DFT results

HISS+SOC gives Pt3PdSi4 (space group P-1, no. 2) (-1.5% uniaxial strain along [100]) a calculated electronic band gap of 0.00 eV.

Experimentally, unstrained PdSi (B31, Pnma) has a band gap of 0 eV (a metal, no gap). HSE12s predicts that MnP-type PdSi (+2.25% uniaxial strain along [010]) has a calculated electronic band gap of 0.00 eV.

r²SCAN gives Bi2Al3AgSe2 (space group P-4m2, no. 115) (at 3 GPa) a calculated electronic band gap of 0.26 eV.

In experiments on BAs (F-43m), the band gap is 1.82 eV (cubic (zinc blende), single crystal, 300 K, UV-visible absorption). GW (G₀W₀@PBE) predicts that cubic BAs (space group F-43m, no. 216) has a calculated electronic band gap of 1.85 eV.

PBEsol+SOC gives CsCl-type InRh (+1.5% uniaxial strain along [111]) a calculated electronic band gap of 0.00 eV.

rMGGAC predicts that In2Ni2Rh4BC (space group I4/mmm, no. 139) has a calculated electronic band gap of 0.00 eV.

HSE gives LuSrF5 (space group Immm, no. 71) (on the lattice of SrScF5) a calculated electronic band gap of 8.30 eV.

mBEEF gives ordered Ge0.75Sn0.25Se0.5Te0.5 (space group P4mm, no. 99) a calculated electronic band gap of 0.46 eV.

PBEsol+DMFT predicts that Pt5Fe3Mn2 (space group P4/mmm, no. 123) (remark: not the ground state) has a calculated electronic band gap of 0.00 eV.

HSEsol gives Zr2HfS4Se2 (space group P-3m1, no. 164) a calculated electronic band gap of 1.17 eV.

HSE predicts that Cd2GeSe4 (space group C2, no. 5) has a calculated electronic band gap of 1.92 eV.

rVV10 predicts that RhNb8 (space group I4/mmm, no. 139) has a calculated electronic band gap of 0.00 eV.

GGA-PBEsol predicts that zircon-type YbAsO4 (+3% uniaxial strain along [001], other dimensions held) (remark: 4f levels left out) has a calculated electronic band gap of 3.42 eV.

HSE gives PbSn2ZnTe4 (space group P4mm) (at 6 GPa) a calculated electronic band gap of 0.00 eV.

When AgNCO (Cmcm) at ambient pressure is measured, the optical gap is 4.0 eV (optical). HSE06+D3 gives AgNCO (space group Cmcm, no. 63) (at 6 GPa) a calculated electronic band gap of 2.94 eV.

GGA-PBEsol gives In2Nb3Hf (space group P1, no. 1) (-3% biaxial strain in the (001) plane) a calculated electronic band gap of 0.00 eV.

GGA-PBEsol predicts that Mn3Se4 (space group Fd-3m, no. 227) (on the lattice of Ni3Se4) has a calculated electronic band gap of 0.00 eV.

HSE gives Ga3AlPAs3 (space group Pmm2) (+3% uniaxial strain along [100]) a calculated electronic band gap of 1.70 eV.

r²SCAN gives V2La2B3 (space group C2/m, no. 12) (on the lattice of La2V2C3) a calculated electronic band gap of 0.00 eV.

HSE gives SnHgAg2S2Te2 (space group C2, no. 5) a calculated electronic band gap of 0.59 eV.

r²SCAN gives HfNiAgAl (space group F-43m) (on the lattice of TiNiAgAl) a calculated electronic band gap of 0.00 eV.

GGA-PBEsol gives Au8Fe3 (space group C2/m, no. 12) (on the lattice of Fe3Pd8) a calculated electronic band gap of 0.00 eV.

When TaBiBa2O6 (R-3) is measured, the band gap is 3.2 eV (film, 40 nm, optical absorption). WC predicts that TaBiBa2O6 (space group C2/m, no. 12) (+1.5% biaxial strain in the (010) plane) has a calculated electronic band gap of 2.44 eV.

LDA+SOC predicts that Mg5Ti3 (space group Pmmm, no. 47) has a calculated electronic band gap of 0.00 eV.